Q: What does HSE give for SrCoCu2O4 in #123?
A: The formation enthalpy is -1.26 eV atom⁻¹.

Q: What does GGA-PBEsol give for Pb$_{2}$Mn$_{2}$S$_{3}$Te in Pm?
A: The formation enthalpy is -0.36 eV atom⁻¹.

Task: estimate the GGA-PBEsol result for AgCuBi$_{2}$S$_{2}$Te$_{2}$ in C2.
Answer: formation enthalpy -0.08 eV atom⁻¹

Task: estimate the RPA@r2SCAN result for Hf$_{3}$ZrN$_{4}$Se$_{2}$ in Cm.
Answer: formation enthalpy -1.76 eV atom⁻¹

Task: estimate the SevenNet-l3i5+D3(BJ) (machine-learned potential) result for Rb$_{2}$NaNbO$_{4}$ in I-42m.
Answer: formation enthalpy -2.10 eV atom⁻¹

Task: estimate the r²SCAN result for CaMgS$_{2}$O$_{8}$ in P-3m1.
Answer: formation enthalpy -2.28 eV atom⁻¹

Q: What does BLYP give for Hg7S3Te4 in Imm2 (remark: doubtful: it includes the strain energy of another functional's geometry)?
A: The formation enthalpy is -0.22 eV atom⁻¹.

Q: What does r²SCAN give for Ir2CuTa in Fm-3m?
A: The formation enthalpy is -0.46 eV atom⁻¹.

Task: estimate the HSE result for Ta$_{3}$CN$_{2}$ in Amm2.
Answer: formation enthalpy -1.00 eV atom⁻¹

Q: What does DFT-LDA give for Hf$_{3}$ZrSe$_{5}$Te$_{3}$ in P3m1 (remark: doubtful: it includes the strain energy of another functional's geometry)?
A: The formation enthalpy is -1.13 eV atom⁻¹.

Task: estimate the DFT-LDA result for LiRbNa$_{2}$S$_{2}$ in P4mm.
Answer: formation enthalpy -1.07 eV atom⁻¹

Q: What does PBEsol+D3(BJ) give for CaCu$_{2}$Au$_{3}$ in P6/mmm (remark: doubtful: it includes the strain energy of another functional's geometry)?
A: The formation enthalpy is -0.25 eV atom⁻¹.

Q: What does MS2 give for Sn2Pb5Si in P3m1 (remark: doubtful: it includes the strain energy of another functional's geometry)?
A: The formation enthalpy is 0.32 eV atom⁻¹.

Q: What does rVV10 give for ReSSe in P-3m1?
A: The formation enthalpy is -0.13 eV atom⁻¹.

Q: What does r²SCAN give for SrSn4SeS4 in Imm2?
A: The formation enthalpy is -0.81 eV atom⁻¹.

Task: estimate the PET-OMAD-S (machine-learned potential) result for InGa$_{3}$PAs$_{3}$ in P3m1.
Answer: formation enthalpy -0.26 eV atom⁻¹

Q: What does GGA-PBEsol give for CuAg$_{2}$C$_{3}$N$_{3}$SeS$_{2}$ in Cm?
A: The formation enthalpy is 0.26 eV atom⁻¹.

Task: estimate the DFT-LDA result for ScBi$_{2}$AsSe$_{4}$Te$_{2}$ in Cm (remark: doubtful: it includes the strain energy of another functional's geometry).
Answer: formation enthalpy -0.50 eV atom⁻¹

Task: estimate the GGA-PBEsol result for LaRuRhP2 in #119.
Answer: formation enthalpy -1.13 eV atom⁻¹

Q: What does HSE give for Nb$_{2}$PtAu in P4/mmm?
A: The formation enthalpy is -0.41 eV atom⁻¹.

Q: What does MS0 give for Ir$_{2}$PdIn$_{2}$Ga in I4mm?
A: The formation enthalpy is -0.26 eV atom⁻¹.

Task: estimate the r2SCAN+D3(BJ)-ATM result for Ba$_{6}$ZrTe$_{3}$Se$_{5}$ in Fmm2 (remark: doubtful: it includes the strain energy of another functional's geometry).
Answer: formation enthalpy -2.06 eV atom⁻¹

Q: What does DFT-LDA give for HfTiAsP in P6$_{3}$mc (remark: doubtful: it includes the strain energy of another functional's geometry)?
A: The formation enthalpy is -1.24 eV atom⁻¹.

Q: What does HSE give for In$_{2}$Al$_{5}$As$_{6}$Bi in R3m (remark: doubtful: it includes the strain energy of another functional's geometry)?
A: The formation enthalpy is -0.42 eV atom⁻¹.

Q: What does WC give for Cs2Rb2AuI2Br in Cmmm?
A: The formation enthalpy is -1.48 eV atom⁻¹.

Q: What does HSE give for Ti2N in P-3m1?
A: The formation enthalpy is -1.40 eV atom⁻¹.
In the lab, Ti2N (P42/mnm) shows a formation enthalpy of -397.4 kJ/mol (handbook value quoted as experimental).

Task: estimate the r2SCAN+D3(BJ) result for In$_{5}$GaP$_{2}$Sb$_{4}$ in Cm.
Answer: formation enthalpy -0.22 eV atom⁻¹

Task: estimate the DFT-LDA result for RbBa$_{2}$O$_{6}$At in R-3.
Answer: formation enthalpy -2.02 eV atom⁻¹

Q: What does PET-OMAD-S (machine-learned potential) give for LaIrAl$_{5}$ in P4/mmm?
A: The formation enthalpy is -0.56 eV atom⁻¹.

Task: estimate the AM05 result for Fe2Zn2Ge in P-3m1 (remark: doubtful: it includes the strain energy of another functional's geometry).
Answer: formation enthalpy 0.03 eV atom⁻¹

Task: estimate the GGA-PBEsol result for SrMnCoAs$_{2}$ in F222.
Answer: formation enthalpy -0.61 eV atom⁻¹

Q: What does GGA-PBEsol give for AuAsO$_{2}$ in P2$_{1}$/m?
A: The formation enthalpy is -0.61 eV atom⁻¹.